With DFT-PBEsol, we obtain for the titanium platinum silicide Ti3PtSi4 (Pm, monoclinic) (-4.5% uniaxial strain along [001], other dimensions held) a density of states within about 0.2 eV of the Fermi level of 0.621 states/eV per atom, an energy relative to the unstrained cell of 19.41 meV/atom and a uniaxial stress, positive in tension of -9.146 GPa.
Calculations on Heusler MnCo2Si (on the lattice of Co2MnGa) with DFT (LDA) yield a density of states within about 0.2 eV of the Fermi level of 0.342 states/eV per atom, a mean Fermi velocity of 4.646 10⁵ m/s, a spin polarisation near the Fermi level of 75.84 %, a shear modulus (Hill average) of 108.9 GPa, a Young's modulus (Hill average) of 281.3 GPa and an elastic constant C11 of 320.6 GPa.
Calculations on Mg3SeTe2 (C222, orthorhombic) with PET-OMat-S (machine-learned potential) yield a formation energy of -0.89 eV per atom.
With SevenNet-l3i5+D3(BJ) (machine-learned potential), we obtain for HfZr2Se6 (C2/m) a volume of 24.7 Å³ per atom.
Experimentally, unstrained CoMnP (Pnma) has a volume of 11.63 Å³/atom (diffraction). Calculations on CoMnP (P-62m) (+1.5% uniaxial strain along [1-100]) with MACE-MPA-0 (machine-learned potential) yield a volume of 11.3 Å³ per atom.
With optB88-vdW, we obtain for Sb2Te3 (Pnma, orthorhombic) (+1.2% uniaxial strain along [001]) (remark: doubtful: the k-points may have missed a band edge, or a crossing of bands) an electron effective mass of 0.10 electron masses.
Calculations on the copper iodide CuI2 (P4/mmm, tetragonal) with PBE+D3(BJ) (remark: doubtful) yield a density of states within about 0.2 eV of the Fermi level of 0.567 states/eV per atom and a mean Fermi velocity of 5.807 10⁵ m/s.
As measured, ThPtSn (F-43m) has a = 6.736 Å. Calculations on the Th-Pt-Sn compound ThPtSn (F-43m, cubic) with DFT-r2SCAN yield a lattice constant a of 6.797 Å, a density of 11.54 g/cm³ and a mean distance to the nearest neighbour of 2.943 Å.
With r²SCAN+D3(BJ), we obtain for W3MoS7Se (P3m1) a volume of 18.2 Å³ per atom.
With DFT-PBE, we obtain for the Ir-Zn compound IrZn (P63/mmc, hexagonal) (on the lattice of IrSn) a mean distance to the nearest neighbour of 2.719 Å and a mean distance from the Zn site to its 6 nearest neighbours of 2.719 Å.
With DFT (LDA), we obtain for the Cd-Ag compound CdAg3 (I4/mmm, tetragonal) a volume of 16.7 Å³ per atom.
With DFT-PBEsol, we obtain for the vanadium indium oxide V2InO4 (Fd-3m, cubic) (remark: not the ground state) a density of states within about 0.4 eV of the Fermi level of 0.725 states/eV per atom, a spin polarisation near the Fermi level of 77.60 % and a largest spin moment on one atom of 2.054 μB.
With DFT-PBE, we obtain for Er3Co2Si2 (Pbcm) a volume of 18.4 Å³ per atom.
Experiment gives unstrained Li3N (P6/mmm) a band gap of 2.2 eV (300 K). With HSE06@PBE, we obtain for the lithium nitride Li3N (P6/mmm, hexagonal) (-0.5% uniaxial strain along [0001]) a theoretical band gap of 2.11 eV.
Calculations on the rubidium cobalt hafnium fluoride Rb2Co3HfF12 (R-3m, rhombohedral) with PBE+U yield a magnetic moment of 0.17 μB per atom.
Calculations on willemite-II Si3N4 (I-43d, cubic) (-1% biaxial strain in the (111) plane) with SevenNet-l3i5+D3(BJ) (machine-learned potential) yield an energy relative to the unstrained cell of 3.757 meV/atom and a mean in-plane stress, positive in tension of -6.381 GPa.
With DFT-PBEsol, we obtain for ordered Zr0.25Ti0.75O2 (C222, orthorhombic) a lattice constant a of 5.408 Å, a lattice constant b of 9.877 Å, a lattice constant c of 5.416 Å, a density of 4.165 g/cm³ and a mean distance to the nearest neighbour of 1.941 Å.
Calculations on Ta2Te5 (I4/mmm) with DFT-PBEsol yield a formation energy of 0.23 eV per atom.
With PBE+D3(BJ), we obtain for GeSSe (P3m1, trigonal) (-2% uniaxial strain along [11-20]) a volume of 20.6 Å³ per atom.
Calculations on L12 GaFe3 (Pm-3m, cubic) (no spin) with vdW-DF2 (remark: doubtful: it includes the strain energy of another functional's geometry) yield an energy relative to the ferromagnetic start of 666.7 meV per Fe atom.
Calculations on ordered Ga0.75Al0.25N (P-43m, cubic) (+3% biaxial strain in the (110) plane) with GFN1-xTB (tight binding) yield an energy relative to the unstrained cell of 13.46 meV/atom and a mean in-plane stress, positive in tension of 5.391 GPa.
With HSE06@PBE, we obtain for the strontium aluminum zirconium oxide SrAl6ZrO12 (C2, monoclinic) (-1% biaxial strain in the (100) plane) a theoretical smallest direct gap of 5.565 eV.
With DFT-PBE, we obtain for the Co-Ni-Pt compound Co2NiPt (I4/mmm, tetragonal) a density of states within about 0.2 eV of the Fermi level of 1.052 states/eV per atom, a mean Fermi velocity of 3.162 10⁵ m/s, a spin polarisation near the Fermi level of -68.43 % and a largest spin moment on one atom of 1.772 μB.
Calculations on WRe2 (Fmmm) with WC (remark: doubtful) yield a mean Fermi velocity of 6.450 10⁵ m/s.
With DFT-r2SCAN, we obtain for the zirconium hafnium tantalum silicide ZrHf2TaSi8 (C222, orthorhombic) (on the lattice of ZrTi2TaSi8) a mean distance to the nearest neighbour of 2.558 Å and a mean distance from the Hf site to its 14 nearest neighbours of 2.877 Å.
Calculations on a free-standing 2D crystal of TiSTe (+1% biaxial strain in its plane) with DFT-PBEsol yield a mean distance to the nearest neighbour of 2.516 Å, a height between the outermost atoms of 3.087 Å, a shortest distance from Te to its first shell of neighbours of 2.784 Å and a longest distance from Te to its first shell of neighbours of 2.784 Å.
Calculations on YGaAlN3 (Imm2) with revPBE yield an electron effective mass of 0.17 electron masses.
Measurements on unstrained TiSrO3 (perovskite, Pm-3m) find a smallest direct gap of 3.75 eV (ellipsometry). With DFT (LDA), we obtain for cubic perovskite TiSrO3 (-1.2% uniaxial strain along [111]) a theoretical smallest direct gap of 2.051 eV.
Calculations on the indium gallium aluminum selenide InGa2AlSe6 (Cm, monoclinic) with DFT-PBE yield an electron effective mass of 0.16 electron masses.
Calculations on the scandium gallium oxide ScGa3O6 (R3, rhombohedral) with MACE-MPA-0+D3(BJ) (machine-learned potential) yield a volume of 10.3 Å³ per atom.
With DFT-PBEsol, we obtain for the Ru-Pt-Ni-Al compound Ru2PtNiAl4 (Pm, monoclinic) (remark: doubtful: it includes the strain energy of another functional's geometry) a formation energy of -0.42 eV per atom.
Calculations on TiCaAsI (Pmm2, orthorhombic) with DFT-PBEsol yield a volume of 30.5 Å³ per atom.